Computed values

Calculations on Ru₃Ni (space group No. 187) with PET-OMat-S (machine-learned potential) yield a cell volume per atom of 13.2 Å3/atom.
Calculations on HgBr₃ (space group No. 5) with PET-OMat-S (machine-learned potential) yield a cell volume per atom of 44.0 Å3/atom.
With rVV10, we obtain for hafnium disulphide (HfS₂) (space group No. 186) a cell volume per atom of 23.0 Å3/atom.
Calculations on Y₃PtAl₃Si₂ (space group No. 189) with DFT-r2SCAN yield a cell volume per atom of 19.3 Å3/atom.
Calculations on Ti2CoAl3 (space group R-3m) (at 2 GPa) with DFT (LDA) yield a cell volume per atom of 13.9 Å3/atom.
Calculations on MnWF₆ (space group No. 148) with DFT-r2SCAN yield a cell volume per atom of 16.7 Å3/atom.
As measured, VPd3 (I4/mmm) has a volume of 14.34 Å³/atom (diffraction). Calculations on VPd₃ (space group No. 123) with DFT-HSE06 yield a cell volume per atom of 14.3 Å3/atom.
Calculations on InCu (space group No. 194) with PET-MAD-S 1.6 (machine-learned potential) yield a cell volume per atom of 18.6 Å3/atom.
Calculations on indium(III) arsenate (InAsO₄) (space group No. 65) with SevenNet-0 (machine-learned potential) yield a cell volume per atom of 11.6 Å3/atom.
With MACE-MPA-0 (machine-learned potential), we obtain for Ge₃Si₇ (space group No. 160) a cell volume per atom of 21.2 Å3/atom.
Calculations on Cs₂RbWBr₆ (space group No. 225) with DFT-PBEsol yield a cell volume per atom of 36.7 Å3/atom.
Calculations on zinc tin trioxide (ZnSnO₃) (space group No. 62) with MACE-MPA-0 (machine-learned potential) yield a cell volume per atom of 11.5 Å3/atom.
Calculations on ScNi₄Cu (space group No. 216) (under 2 GPa pressure) with DFT-PBEsol yield a cell volume per atom of 12.0 Å3/atom.
Experiment gives unstrained InN (P63mc) a volume of 15.39 Å³/atom (diffraction). With PET-OMAD-S+D3(BJ) (machine-learned potential), we obtain for cubic indium(III) nitride (biaxial ε∥ = -2.4%, (001) plane) a cell volume per atom of 15.0 Å3/atom.
With r²SCAN+D3(BJ), we obtain for In₆PAs₅ (space group No. 21) a cell volume per atom of 27.6 Å3/atom.
With DFT-r2SCAN, we obtain for TiPtHg (space group P4/nmm) a cell volume per atom of 17.8 Å3/atom.
With HISS, we obtain for RuPdGa₂ (space group No. 225) a cell volume per atom of 13.6 Å3/atom.
With DFT-PBEsol, we obtain for La₂Y₂O₄TeSe (space group No. 38) (biaxial ε∥ = +2%, (001) plane) a cell volume per atom of 19.9 Å3/atom.
With DFT-HSE06, we obtain for FeMo₅Ge₂ (space group No. 115) a cell volume per atom of 14.6 Å3/atom.
Calculations on TiBiTe₂ (space group No. 187) with DFT-PBEsol yield a cell volume per atom of 28.1 Å3/atom.
Calculations on BaMg₂In₂ (space group No. 139) with DFT-r2SCAN yield a cell volume per atom of 29.9 Å3/atom.
Calculations on InGa3P4 (space group Pmm2) with DFT-PBEsol yield a cell volume per atom of 21.3 Å3/atom.
Calculations on CaCdC₂N₄ (space group No. 166) (periodic 1/1 multilayer) with DFT-PBEsol yield a cell volume per atom of 13.7 Å3/atom.
With DFT-PBEsol, we obtain for Sc₂PdAu (space group No. 225) a cell volume per atom of 18.2 Å3/atom.